Simulation summary

Task: estimate the HSE03 result for an atomically thin sheet of Sb2SSeTe [R3m] (N = 3 layers) (remark: doubtful).
Answer: EA 4.51 eV

Task: estimate the DFT-PBEsol result for In3Al2P3As2 (11-20) [R3m] (film thickness 4.1 Å).
Answer: EA 3.71 eV

Task: estimate the DFT-r2SCAN result for In2Al3P4As (11-20) [R3m] (film thickness 6.0 Å).
Answer: EA 4.87 eV

Q: What does DFT-PBE give for InGaAl2P4 (010) [Cm] (film thickness 6.0 Å)?
A: The EA is 4.90 eV.

Q: What does r²SCAN+D3(BJ) give for an atomically thin sheet of Al2SeS [P3m1] (N = 2 layers)?
A: The EA is 4.02 eV.

Task: estimate the PW91 result for the (110) surface of TaC [F-43m] (6.7 Å film).
Answer: EA 4.10 eV

Task: estimate the DFT (LDA) result for β-LiGaO2 (100) (film thickness 10.8 Å).
Answer: EA 4.12 eV

As measured, NaBr (Fm-3m) has an electron affinity of 0.4 eV (experimental parameter quoted from the review by Poole et al.).
Task: estimate the DFT (LDA) result for the (110) surface of rock-salt NaBr [Fm-3m] (6.3 Å film).
Answer: EA 2.57 eV

Q: What does optB88-vdW give for PbCl2-type BaI2 (010) (film thickness 10.9 Å)?
A: The EA is 2.69 eV.

When MoS2 (P63/mmc) is measured, the electron affinity is 4 eV.
Task: estimate the r²SCAN+rVV10 result for an atomically thin sheet of 3R-MoS2 (1L).
Answer: EA 4.23 eV

Q: What does SCAN give for Al2BAs3 (11-20) [P3m1] (film thickness 7.7 Å)?
A: The EA is 4.32 eV.

Experiment gives ZrO2 (phase not stated) an electron affinity of 2.4 eV.
Task: estimate the DFT-r2SCAN result for the (100) surface of monoclinic ZrO2 [P21/c] (15.2 Å film).
Answer: EA 3.57 eV

Task: estimate the DFT-r2SCAN result for a sheet of Hf2Zr2S5Se3 [Cm] (2 layers).
Answer: EA 5.30 eV

Measurements on SnO (P4/nmm) find an electron affinity of 3.8 eV (printed film about 4 nm thick, UPS).
Task: estimate the r²SCAN+rVV10 result for an atomically thin sheet of SnO [Pmn21] (N = 4 layers).
Answer: EA 3.31 eV

Task: estimate the DFT (LDA) result for a sheet of Hf2ZrS6 [C2/m] (2 layers).
Answer: EA 5.55 eV

Q: What does PBE+D3(BJ) give for a sheet of WSSe [R3m] (2 layers) (remark: doubtful)?
A: The EA is 4.57 eV.